{"formula": "Pb2HgTe3", "sg": "Immm", "xc": "PBE", "enthalpy of formation [eV atom⁻¹]": -0.25}
{"formula": "SrGe2O5", "sg": "P-1", "xc": "rigid-ion Morse (force field)", "remark": "doubtful", "polycrystalline shear modulus in the Voigt-Reuss-Hill approximation [GPa]": 43.77, "Young's modulus E in the Hill approximation [GPa]": 118.7, "Poisson's ratio (Hill)": 0.356, "polycrystalline longitudinal sound velocity [km/s]": 6.123, "transverse wave speed cT in a polycrystalline solid [km/s]": 2.896, "Debye temperature from elastic wave velocities [K]": 418.7}
{"formula": "Ta", "sg": "Im-3m", "xc": "vdW-DF-cx", "C44 [GPa]": 77.87, "Poisson's ratio (Hill)": 0.348, "polycrystalline longitudinal sound velocity [km/s]": 4.252, "transverse wave speed cT in a polycrystalline solid [km/s]": 2.050, "Debye temperature from elastic wave velocities [K]": 262.8, "experimental value": "C44 82 GPa (single crystal, 300 K), Poisson's ratio 0.34 (polycrystal, annealed, commercial purity), longitudinal speed of sound 4159 m/s (293 K), transverse speed of sound 2.03 km/s, Debye temperature 230 K (approximate value)"}
{"formula": "Mn3S4", "sg": "Fd-3m", "xc": "PBE", "remark": "not the ground state", "electronic density of states near the Fermi level (within about 0.4 eV) [states/eV per atom]": 0.781, "spin polarization near the Fermi level [%]": 8.03, "largest on-site spin moment [Bohr magnetons]": 4.021}
{"formula": "ordered Hf0.75Zr0.25O2", "sg": "P-42m", "case": "-2.25% isotropic strain within the (001) plane", "xc": "WC", "CBM effective mass [mₑ]": 0.98}
{"formula": "Ba3P4", "sg": "Fdd2", "xc": "r²SCAN", "enthalpy of formation [eV atom⁻¹]": -1.17}
{"formula": "L12 CuAu3", "xc": "PBEsol", "density [g/cm3]": 17.33, "mean nearest-neighbor separation [Å]": 2.809, "lattice parameter a [Å]": 3.973, "⟨dNN⟩ (Cu site, 12-fold coordination) [Å]": 2.809, "experimental value": "a = 3.985 Å (cP4)"}
{"formula": "YInAl2N4", "sg": "Pmmm", "xc": "PBEsol", "directional harmonic mean hole mass ⟨1/mh*⟩⁻¹ [mₑ]": 0.566}
{"formula": "CdTe", "sg": "P6422", "xc": "PBE", "volume [Å^3/atom]": 32.3, "experimental value": "CdTe (F-43m): volume 34.01 Å³/atom (diffraction)"}
{"formula": "PbF2", "sg": "Fm-3m", "case": "relaxed from Aea2", "xc": "PBEsol", "mean electronic dielectric constant ε∞": 3.387, "polarization-averaged long-wavelength refractive index": 1.840, "birefringence (ne − no)": 0.000, "experimental value": "electronic permittivity 2.9 (fluorite, approximate value), refractive index 1.7649 (cubic, single crystal, at 600 nm)"}
{"formula": "Sc5AlN6", "sg": "C2/m", "case": "uniaxial strain ∥ [100]: +0.5%", "xc": "PBE", "lattice parameter a [Å]": 9.994, "cell length b [Å]": 4.475, "unit-cell parameter c [Å]": 6.294, "density [g/cm3]": 4.178, "mean nearest-neighbor separation [Å]": 2.192, "shortest Sc–X distance (X in the first shell) [Å]": 2.205}
{"formula": "Pb2HfTiO6", "sg": "Imm2", "xc": "PBEsol", "CBM effective mass [mₑ]": 0.85}
{"formula": "GeZnTe2", "sg": "I4/mcm", "xc": "PET-OMAD-S (machine-learned potential)", "lowest optical phonon frequency at Γ (imaginary shown as negative) [cm-1]": -59.05}
{"formula": "NbW3", "sg": "Cmmm", "case": "-1.5% isotropic strain within the (001) plane", "xc": "PBEsol", "electronic density of states near the Fermi level (within about 0.2 eV) [states/eV per atom]": 0.418, "strain-induced change in total energy [meV per atom]": 11.21, "direction-averaged in-plane stress σip (positive for tension) [GPa]": -7.689}
{"formula": "Pt2Ge", "sg": "P63/mmc", "case": "at 10 GPa", "xc": "PBEsol", "volume [Å^3/atom]": 14.5}
{"formula": "W2MoSi6", "sg": "C2/m", "case": "-0.5% isotropic strain within the (010) plane", "xc": "r²SCAN", "volume [Å^3/atom]": 13.3}
{"formula": "In3PAs2", "sg": "Imm2", "xc": "r2SCAN+D3(BJ)", "polycrystalline shear modulus in the Voigt-Reuss-Hill approximation [GPa]": 30.91, "Young's modulus E in the Hill approximation [GPa]": 79.71, "Poisson's ratio (Hill)": 0.289, "calculated Vickers hardness (empirical relation) [GPa]": 4.667, "polycrystalline longitudinal sound velocity [km/s]": 4.414}
{"formula": "GaSb3Se2Te4", "sg": "Cm", "xc": "PBEsol", "enthalpy of formation [eV atom⁻¹]": -0.18}
{"formula": "CrO3", "sg": "Ama2", "case": "+3% [100] uniaxial strain, lateral dimensions fixed", "xc": "r2SCAN+D3(BJ)", "strain-induced change in total energy [meV per atom]": 3.527, "uniaxial stress (tension positive) [GPa]": 3.037}
{"formula": "TiNbCu4", "sg": "Amm2", "case": "+1% isotropic strain within the (001) plane", "xc": "r²SCAN", "volume [Å^3/atom]": 13.6}
{"formula": "Ta3CB2", "sg": "Amm2", "xc": "PBEsol", "enthalpy of formation [eV atom⁻¹]": -0.38}
{"formula": "AlB7As8", "sg": "P-6m2", "xc": "rev-vdW-DF2", "CBM effective mass [mₑ]": 0.38}
{"formula": "Sr3Hf3In2C2", "sg": "P-4m2", "xc": "PBEsol", "electronic density of states near the Fermi level (within about 0.2 eV) [states/eV per atom]": 0.344}
{"formula": "GeC", "case": "sheet, -0.8% uniaxial strain along a shortest lattice vector", "xc": "revPBE+D3(BJ)", "ionization potential (IP) [eV]": 4.72}